Calculated properties

PBEsol run on Mn₂P (P6̄2m) finished: calculated bandgap = 0.00 eV [measured: band gap = 0 eV (a metal, no gap)]
HSE06 run on monoclinic AgO finished: calculated bandgap = 1.07 eV [measured: band gap = 1.1 eV (upper end of a quoted experimental range)]
r²SCANh run on B₂BaO₆Zr (R3̄) finished: calculated bandgap = 5.84 eV
r²SCAN+U run on F₆FeLiNa₂ (Fm3̄m) finished: calculated bandgap = 3.74 eV
HSE06 run on Br₄Cl₂Cs₂Pd (I4/mmm) finished: calculated bandgap = 1.36 eV
HSE06 run on Cs₂INa (R3̄m) finished: calculated bandgap = 0.00 eV
r2SCAN run on Al₆DyMn₆ (Imm2) (remark: 4f levels left out) finished: calculated bandgap = 0.00 eV
HSE06 run on GaLuMgO₄ (R3m) finished: calculated bandgap = 4.60 eV
PBE run on BOsTa (Pmma) finished: calculated bandgap = 0.00 eV
r2SCAN run on Na6AuBi2 (P63/mcm) finished: calculated bandgap = 0.00 eV
HSE06 run on Nb₂PdS₅ (C2/m) finished: calculated bandgap = 0.00 eV [measured: band gap = 0 eV (a metal, no gap)]
r2SCAN run on Co₄FeMnTi₂ (P4mm) finished: calculated bandgap = 0.00 eV
HSE06 run on KBe2(BO3)F2 (R-3c) finished: calculated bandgap = 8.39 eV [measured: KBe2(BO3)F2 (R32): optical gap = 8.43 eV (UV absorption edge)]
HSE06 run on SrMgF4 (Cmc21) finished: calculated bandgap = 9.02 eV
HSE06 run on Rb2PdBi2 (Cmcm) finished: calculated bandgap = 0.84 eV
HSE06 run on ordered K₀.₅Li₀.₅BeH₃ (I4/mmm) finished: calculated bandgap = 4.15 eV